Computed values

| formula | space group | system | theory | remark | electron effective mass [electron masses] | expt. |
|---|---|---|---|---|---|---|
| MgGeO2 | Cm | - | rev-vdW-DF2 | - | 0.84 | - |
| Pb4SOSeTe | Pm | - | rVV10 | doubtful | 0.40 | - |
| Na2In2O3Se | Imm2 | - | DFT (PBE) | doubtful: the gap is so narrow that the bands may be inverted | 0.10 | - |
| Zn2SnGeO6 | R3 | +1.5% uniaxial strain along [0001] | PBEsol+D3(BJ) | - | 0.20 | - |
| ordered Sn0.5Si0.5O2 | C2221 | - | DFT (PBEsol) | - | 0.53 | - |
| ordered Ga0.2Al0.8P0.8As0.2 | R3m | under 8 GPa pressure | DFT (r2SCAN) | - | 0.31 | - |
| PtPdSe2S2 | P21/c | -0.8% equibiaxial strain in (001) | DFT (PBEsol) | doubtful: the k-points may have missed a band edge, or a crossing of bands | 0.60 | - |
| Hf2SSe3 | - | sheet | DFT (PBEsol) | doubtful | 0.33 | - |
| beta-BiI | C2/m | +1.5% uniaxial strain along [100], other dimensions held | PBE+D3(BJ) | - | 0.16 | BiI (C2/m): electron mass 0.15 m_e (2.6e+18 carriers per cm³, in the basal plane, Shubnikov-de Haas cyclotron mass) |
| SrPbHfTiO6 | Pmmm | - | DFT (PBEsol) | - | 0.73 | - |
| Li2TaNbO6 | C2/c | - | DFT (PBE) | doubtful | 3.04 | - |
| β-ZrNCl | - | - | DFT (LDA) | - | 0.86 | - |